Calculated properties

With B3LYP, we obtain for hexagonal perovskite RbNiCl3 a maximum spin magnetic moment on a single atom of 1.635 μB. As measured, RbNiCl3 (P63/mmc) has an ordered moment of 1.2 μB (for Ni, neutron diffraction).
Calculations on rhombohedral Mn4Co8Ga3Ge (R-3m, no. 166) with PBE yield a maximum spin magnetic moment on a single atom of 2.830 μB.
Calculations on tetragonal CdMnTe2 (P-4m2, no. 115) with LDA+U yield a maximum spin magnetic moment on a single atom of 4.437 μB.
With PBE+U, we obtain for orthorhombic KSrVO4 (P212121, no. 19) a maximum spin magnetic moment on a single atom of 0.000 μB.
Calculations on monoclinic Ca3Fe2W2O12 (Pm, no. 6) with PBE+U yield a maximum spin magnetic moment on a single atom of 4.320 μB.
Calculations on monoclinic NbMo2CrN4 (P2/m, no. 10) with SCAN (remark: doubtful) yield a maximum spin magnetic moment on a single atom of 0.000 μB.
Calculations on rhombohedral AgCrSSe (R3m, no. 160) (under 6 GPa pressure) with PBEsol yield a maximum spin magnetic moment on a single atom of 2.747 μB.
Calculations on cubic La4CrGa6Ge6 (Im-3m, no. 229) with PBE yield a maximum spin magnetic moment on a single atom of 2.150 μB.